1. Bi6UO12 (No. 148), temperature: 900, bands: hse06, carriers: electrons, doping: 19: strained cells' levels (r2SCAN, without spin-orbit coupling) electrons' deformation potential 0.9 eV
2. CaTiSiO5 (C2/c): PBE0 volume 12 Å³/atom; vs measured: volume 11.49 Å³/atom (diffraction)
3. Ba2LaCu3O7 (Pmmm): r2SCAN meta-GGA redness a* less yellowness b* 4.0
4. MgZnAsI (No. 166): r2SCAN meta-GGA net moment 0.0 μB/atom
5. CsInO2 (No. 62): r2SCAN meta-GGA bulk modulus 47 GPa
6. HfTiC2 (R-3m): r2SCAN meta-GGA phonon-limited resistivity at 300 K along the best direction in r2SCAN 13.00 μΩ cm, ratio of the highest to the lowest resistivity by direction in r2SCAN 1.10, phonon-limited resistivity at 77 K by Ziman's formula in r2SCAN 0.78 μΩ cm, rise of the phonon-limited resistivity with temperature at 300 K 0.518 % per K, Drude lifetime of the electrons at 300 K in r2SCAN 25.0 fs, plasma energy in r2SCAN 3.76 eV
7. half-Heusler MnIrSb (No. 216), (1 1 1) slab: r2SCAN meta-GGA surface energy 1.1 J/m2
8. BaCu2O4 (No. 65), temperature: 300: r2SCAN meta-GGA lattice thermal conductivity in its best direction at 300 K by the Boltzmann equation in r2SCAN 26.63 W/(m K), mean lattice thermal conductivity with one isotope of each element at 300 K by the Boltzmann equation in r2SCAN 12.45 W/(m K), share of the heat-carrying phonons' scattering that is by four-phonon collisions at 300 K by the Boltzmann equation in r2SCAN 9.9 %, free path beyond which half of the heat is carried at 300 K by the Boltzmann equation in r2SCAN 13.9 nm, lattice thermal conductivity along a at 300 K by the Boltzmann equation in r2SCAN 26.63 W/(m K), lattice thermal conductivity along b at 300 K by the Boltzmann equation in r2SCAN 4.25 W/(m K)
9. Pr4Zn3Si5 (No. 187): r2SCAN meta-GGA resistivity at 300 K of a square wire 8 nm wide in r2SCAN 65.1 μΩ cm
10. Cu2HgSnTe2I2 (Pmma): r2SCAN meta-GGA density 6.31 g/cm³, energy above competing phases 109 meV/atom, cohesive energy 2.50 eV/atom
11. Ba3SiO (Pnma), temperature: 600, bands: hse06, carriers: electrons, doping: 19: perturbation theory (r2SCAN) electronic permittivity, as AMSET was given it 13.8
12. Cu2NiTiO4 (No. 13): r2SCAN+U energy of formation -1.8 eV/atom
13. LiCu2PSe4 (No. 121): r2SCAN meta-GGA density 4.70 g/cm³, cohesive energy 3.30 eV/atom
14. Li5Au5Sb (P3m1): r2SCAN+rVV10 energy of formation -0.5 eV/atom
15. CsAgCuVTe4 (No. 33), temperature: 300: r2SCAN+rVV10 lattice thermal conductivity along c at 300 K by the Boltzmann equation in r2SCAN 0.48 W/(m K)
16. SnGeSe2 (No. 14), temperature: 300: Boltzmann equation in r2SCAN+rVV10 mean lattice thermal conductivity at 300 K by the Boltzmann equation in r2SCAN 1.57 W/(m K), lattice thermal conductivity in its worst direction at 300 K by the Boltzmann equation in r2SCAN 0.88 W/(m K), ratio of the best direction's lattice thermal conductivity to the worst's at 300 K by the Boltzmann equation in r2SCAN 2.75, mean width of the phonons, as a share of their frequency, at 300 K by the Boltzmann equation in r2SCAN 1.68 %, share of the lattice thermal conductivity that is tunnelling between modes at 300 K by the Boltzmann equation in r2SCAN 6.79 %